DFT results

## ZnCdO2(110) slab in No. 123, d_slab = 6.9 Å
GGA-PBE results
surface energy: 0.4 J/m²

## Ta3NbC4 in No. 221
LAK results
volume: 11 Å³ per atom

## Ge2P2Te in P-3m1, sheet, 2 layers
r2SCAN+D3(BJ) results
theoretical band gap: 0.0 eV

## MgZn2O3 in Imm2, (010) surface, 19.6 Å film
HSE06@PBE results
theoretical band gap: 3.2 eV
experiment: MgZn2O3 (alloy, P63mc): band gap 3.99 eV (film, optical transmission)

## InGaSSe, Zn_Ga defect in a sheet, substitution level 1/9
HSE results
remark: doubtful
ionization potential: 6.5 eV

## theta-aluminum(III) oxide(001) slab in No. 12, d_slab = 10.9 Å
GGA-PBEsol results
ionization potential: 6.7 eV

## TaGa2Al, slab cut parallel to the (100) plane, thickness of about 8 Å, with substitution of the outermost Al by Sn
GGA-PBE results
work function: 4.1 eV

## SnGeSi4 in No. 44
GGA-PBEsol results
lattice constant a: 3.992 Å
lattice constant b: 3.998 Å
lattice constant c: 16.98 Å
density: 3.721 g/cm³
mean distance to the nearest neighbour: 2.421 Å
shortest distance between two atoms other than H: 2.382 Å

## titanium orthosilicate in No. 187
PBE0 results
theoretical widest gap near the Fermi level: 6.548 eV
theoretical gap between filled and empty levels: 6.548 eV

## BiSbTe3 in No. 160
optB86b-vdW results
remark: doubtful: it includes the strain energy of another functional's geometry
formation energy: -0.2 eV per atom

## antimony selenide iodide in No. 62
PBE+D3 results
formation energy: -0.5 eV per atom
experiment: formation enthalpy -77.31 kJ/mol (powder, 298 K, electromotive force)

## magnesium monoxide in No. 225, neutral V_O defect, supercell of 54 atoms, under magnesium-rich conditions
AM05 results
remark: doubtful: it includes the strain energy of another functional's geometry
formation energy: 1.3 eV

## monoclinic tungstia in No. 14
LAK results
theoretical widest gap near the Fermi level: 2.171 eV
theoretical gap between filled and empty levels: 2.171 eV
experiment: band gap 2.7 eV

## niccolite (nickel monoarsenide), neutral V_Ni defect, supercell of 32 atoms, under nickel-rich conditions
GGA-PBE results
formation energy: 0.7 eV

## MnSb2Se4 in P-1, neutral Sb interstitial, 28-atom cell
HSEsol results
remark: not the ground state
net spin moment of the cell: 19 μB
largest spin moment on one atom: 4.437 μB

## KCl, (110) film, about 11 Å thick, with Rb for the outermost K
GGA-PBE results
mean distance to the nearest neighbour: 3.165 Å
height between the outermost atoms: 9.115 Å
distance from a replaced site to the nearest atom of the rest of the film: 3.176 Å

## Y2Te2Se, Br_Te defect in a sheet, substitution level 1/14
r2SCAN+D3(BJ)-ATM results
remark: doubtful
work function: 5.1 eV

## monoclinic hafnium(IV) oxide(010) slab in No. 14, d_slab = 10.3 Å
WC results
theoretical smallest direct gap: 1.923 eV
experiment: bulk HfO2 (monoclinic, P21/c): smallest direct gap 5.61 eV (powder, 300 K, diffuse reflectance)

## WMo4(010) slab in No. 69, d_slab = 6.7 Å
GGA-PBEsol results
surface energy: 3.3 J/m²

## GeSiP2 in No. 8, free-standing 2D crystal, 3L
HSE06@PBE results
remark: doubtful
ionization potential: 5.0 eV

## TaWTiN3 in No. 143, neutral V_W defect, 36-atom host supercell, chemical potentials taken from the elemental phases
GGA-PBEsol results
formation energy: 3.3 eV

## WTiSiGe in No. 25
r²SCAN results
density of states within about 0.4 eV of the Fermi level: 0.414 states/eV per atom

## HInO2(100) slab in No. 31, d_slab = 16.7 Å
HSE06@PBE results
theoretical band gap: 3.1 eV
experiment: HInO2 (Pmn21): optical gap 3.7 eV (at an unstated temperature, by diffuse reflectance, on a powder)

## platinum disulphide in No. 164, free-standing 2D crystal, 2L
r²SCAN results
electron affinity: 4.8 eV